Computed values

compound & space group & observed & method & remark & E_form [eV atom⁻¹] \\
\hline
CoNi7 & Fm-3m & - & hybrid DFT (HSE06) & doubtful: it includes the strain energy of another functional's geometry & -0.08 \\
BeAu2GeSe4 & Ama2 & - & DFT (r2SCAN) & doubtful: it includes the strain energy of another functional's geometry & -0.18 \\
MoPt3Se5Te3 & P3m1 & - & rev-vdW-DF2 & - & -0.27 \\
TaPd4Au3 & I4/mmm & - & DFT (r2SCAN) & - & -0.28 \\
Re2S2TeSe & Imm2 & - & r2SCAN-L & doubtful: it includes the strain energy of another functional's geometry & -0.48 \\
Ca3Lu3As2PS3 & Cm & - & hybrid DFT (HSE06) & - & -1.93 \\
Sc2ZnCoGa4 & Amm2 & - & DFT (PBEsol) & - & -0.53 \\
Cr2TiZr2N5 & R3m & - & MACE-MPA-0 (machine-learned potential) & - & -1.17 \\
NiTlTe & C2/m & - & PET-OMat-S (machine-learned potential) & - & -0.14 \\
TiSnPt2S8 & C2/m & - & DFT-LDA & doubtful: it includes the strain energy of another functional's geometry & -0.69 \\
Au2Te2Se & C2/m & - & hybrid DFT (HSE06) & doubtful: it includes the strain energy of another functional's geometry & 0.06 \\
PdPt2AsTe & P21/m & - & hybrid DFT (HSE06) & doubtful: it includes the strain energy of another functional's geometry & -0.36 \\
Nb3Co3Cu4 & P3m1 & - & PET-OMat-S (machine-learned potential) & - & 0.26 \\
CdPbHg4Zn2Te8 & Cm & - & SG4 & doubtful: it includes the strain energy of another functional's geometry & -0.16 \\
TiTaO4 & P2/c & - & hybrid DFT (HSE06) & doubtful: it includes the strain energy of another functional's geometry & -3.04 \\
Mn2FeSi & P4/mmm & - & DFT (PBEsol) & - & -0.30 \\
Cd3Sn2Se3TeS & Cm & - & PET-OMat-S (machine-learned potential) & - & -0.43 \\
cubic perovskite BaMoO3 & Pm-3m & formation enthalpy = -1227 kJ/mol, or -2.543 eV per atom (give or take 0.031, at 298 K, by bomb calorimetry and emf) & DFT (r2SCAN) & - & -2.62 \\
Na2Sn3GeTe6 & C2/m & - & PET-OMAD-S (machine-learned potential) & - & -0.37 \\
Sr2NiPt3Si4 & P-4m2 & - & WC & - & -0.90 \\
La2RuGa10 & I4/mmm & - & DFT (r2SCAN) & - & -0.53 \\
Hf3NiN & Cmcm & - & BEEF-vdW & - & -0.98 \\
Zr3Pd2Cu & Cmmm & - & SevenNet-l3i5 (machine-learned potential) & doubtful: it relaxed to a cell whose proportions differ from the given one's by over 8% & -0.43 \\
C17H10N5O8S4 & P-1 & - & HSE06+D3(BJ) & doubtful: it includes the strain energy of another functional's geometry & -0.12 \\